{"formula": "Ga2AlAs3", "sg": "Imm2", "case": "(010) surface, 18.3 Å film", "xc": "PBE0@PBE", "electron affinity [eV]": 3.53}
{"formula": "ordered W0.5Mo0.5Se2", "sg": "P-6m2", "case": "substitutional bismuth impurity at the molybdenum site, 1 out of 4", "measured": "W0.5Mo0.5Se2 (monolayer, P63/mmc): optical gap = 1.65 eV (monolayer, 12 K, photoluminescence)", "xc": "PBE+D3(BJ)", "calculated widest gap near the Fermi level [eV]": 0.363, "calculated gap between filled and empty levels [eV]": 0.000}
{"formula": "MgPb2", "sg": "P-6m2", "case": "(11-20) slab, film 3.5 angstroms in thickness", "xc": "PBE+D3", "remark": "doubtful", "density of states within about 0.2 eV of the Fermi level [states/eV per atom]": 0.434}
{"formula": "TiMnGa2", "sg": "Pmmm", "case": "(110) slab, film 6.6 angstroms in thickness", "xc": "DFT (PBEsol)", "mean distance to the nearest neighbour [Å]": 2.617, "distance between the film's outermost nuclei [Å]": 4.717, "shortest distance between two atoms [Å]": 2.557}
{"formula": "Nb2CN", "sg": "R-3m", "case": "substitutional titanium impurity at the niobium site, with 12.5% titanium", "xc": "DFT (PBE)", "density of states within about 0.4 eV of the Fermi level [states/eV per atom]": 0.330}
{"formula": "AlB2-type TaB2", "sg": "P6/mmm", "case": "substitutional lead impurity at the tantalum site, 1 out of 8", "xc": "DFT (PBEsol)", "density of states within about 0.4 eV of the Fermi level [states/eV per atom]": 0.349}
{"formula": "ordered Ge0.5Si0.5O2", "sg": "I4_1md", "xc": "DFT (PBEsol)", "volume [Å³ per atom]": 8.6}
{"formula": "WNbO4", "sg": "Cmmm", "case": "(010) slab, film 14.1 angstroms in thickness", "xc": "DFT (PBE)", "work function [eV]": 4.89}
{"formula": "CdCrSe2", "sg": "R3m", "case": "(11-20) slab, film 6.2 angstroms in thickness", "xc": "PET-OMat-S (machine-learned potential)", "surface energy [J/m²]": 0.33}
{"formula": "Bi2FeAlO6", "sg": "R3", "case": "neutral iron on the aluminum site, 40 atoms per supercell, pure elements as reference", "xc": "DFT (PBEsol)", "remark": "not the ground state", "formation energy [eV]": 4.47}
{"formula": "VTaS4", "sg": "Cmmm", "xc": "DFT (r2SCAN)", "net magnetic moment [μB per atom]": 0.27}
{"formula": "InGaO3", "sg": "R-3", "case": "(0001) surface, 18.8 Å film", "xc": "DFT (PBEsol)", "surface energy [J/m²]": 1.18}
{"formula": "TiWCP", "sg": "R3m", "case": "(11-20) slab, film 4.7 angstroms in thickness", "xc": "DFT (r2SCAN)", "calculated band gap [eV]": 0.00}
{"formula": "HfSnS4", "sg": "Imma", "xc": "MACE-MPA-0 (machine-learned potential)", "bulk modulus [GPa]": 42}
{"formula": "Ba2FeTaO6", "sg": "P4/mmm", "case": "substitutional nitrogen impurity at the oxygen site (next to 1 Ta), with 4.17% nitrogen", "xc": "DFT (PBE)", "net spin moment of the cell [μB]": 16.65, "largest spin moment on one atom [μB]": 3.593}
{"formula": "FePd3", "sg": "Pmmm", "case": "(110) slab, film 4.5 angstroms in thickness", "xc": "DFT (PBE)", "mean distance to the nearest neighbour [Å]": 2.585, "distance between the film's outermost nuclei [Å]": 2.317, "shortest distance between two atoms [Å]": 2.508}
{"formula": "ordered Mg0.25Zn0.75O", "sg": "P3m1", "xc": "DFT (PBE)", "volume [Å³ per atom]": 12.3}
{"formula": "CdHgZnTe3", "sg": "Imm2", "case": "(010) slab, film 4.5 angstroms in thickness", "xc": "HSE06@PBE", "calculated smallest direct gap [eV]": 2.296}
{"formula": "L10 NiFe", "sg": "P4/mmm", "measured": "Fe0.5Ni0.5 (alloy, Fm-3m): ordered moment = 2.6 μB (for Fe, neutron diffraction and magnetometry)", "xc": "DFT (PBEsol)", "density of states within about 0.2 eV of the Fermi level [states/eV per atom]": 0.636, "mean Fermi velocity [10⁵ m/s]": 4.565, "spin polarisation near the Fermi level [%]": -31.68, "largest spin moment on one atom [μB]": 2.533}
{"formula": "LiBiHf2O6", "sg": "R3", "case": "substitutional nickel impurity at the lithium site, 1 out of 4", "xc": "DFT (PBEsol)", "net spin moment of the cell [μB]": 1, "largest spin moment on one atom [μB]": 1.010}
{"formula": "Bi3SbS2Te4", "sg": "Cm", "xc": "r2SCAN+D3(BJ)", "lattice constant a [Å]": 7.355, "lattice constant b [Å]": 4.246, "lattice constant c [Å]": 20.13}
{"formula": "ordered In0.25Ga0.75Se0.75S0.25", "sg": "P3m1", "case": "substitutional tin impurity at the indium site, 1 out of 4", "xc": "PET-MAD-S 1.6+D3(BJ) (machine-learned potential)", "substitution energy [eV]": 0.95}
{"formula": "SiO2", "sg": "C2", "case": "neutral missing oxygen atom (site 4 of 5), periodic cell with 24 atoms", "measured": "undoped SiO2 (hexagonal, P3121): band gap = 8.9 eV (direct)", "xc": "DFT (PBE)", "calculated widest gap near the Fermi level [eV]": 4.838, "calculated gap between filled and empty levels [eV]": 4.838}
{"formula": "ZrSnSe4", "sg": "P2/m", "case": "sheet, 2 layers", "xc": "DFT-LDA", "density of states within about 0.2 eV of the Fermi level [states/eV per atom]": 0.246}
{"formula": "ordered Hf0.5Ti0.5S2", "sg": "Pc", "xc": "PET-OMat-S (machine-learned potential)", "volume [Å³ per atom]": 18.7}
{"formula": "CoNi4", "sg": "C2/m", "case": "(001) slab, film 5.2 angstroms in thickness", "xc": "DFT (r2SCAN)", "density of states within about 0.2 eV of the Fermi level [states/eV per atom]": 1.161, "spin polarisation near the Fermi level [%]": -74.50, "largest spin moment on one atom [μB]": 1.911}
{"formula": "K2AlBZrO6", "sg": "R3m", "xc": "MACE-MPA-0 (machine-learned potential)", "formation energy [eV per atom]": -2.69}
{"formula": "Y3ScSi6N8O6", "sg": "Cm", "xc": "DFT-LDA", "mean electron effective mass [electron masses]": 1.09}
{"formula": "HgTe", "case": "film, in (110) orientation,, about 7 Å thick, with selenium in place of the outermost tellurium", "xc": "PBEsol+D3(BJ)", "ionization potential [eV]": 5.42}
{"formula": "CaMg2As2", "sg": "P-3m1", "case": "neutral missing arsenic atom, periodic cell with 30 atoms", "xc": "DFT (r2SCAN)", "calculated gap between filled and empty levels [eV]": 0.000}
{"formula": "BaSr3", "sg": "Fm-3m", "xc": "DFT (r2SCAN)", "density of states within about 0.4 eV of the Fermi level [states/eV per atom]": 1.417, "shear modulus (Hill average) [GPa]": 6.25, "Young's modulus (Hill average) [GPa]": 15.71, "energy of mixing from Sr and Ba in the Im-3m structure [meV/atom]": -0.431, "Poisson's ratio (Hill average)": 0.257}
{"formula": "ordered In0.5Ga0.5P0.5Sb0.5", "sg": "P3m1", "case": "neutral missing gallium atom (site 3 of 3), periodic cell with 36 atoms", "xc": "DFT (PBE)", "remark": "doubtful: the moment doesn't fit the electron count, so bands are partly filled on this k-mesh", "net spin moment of the cell [μB]": 1.889, "largest spin moment on one atom [μB]": 0.213}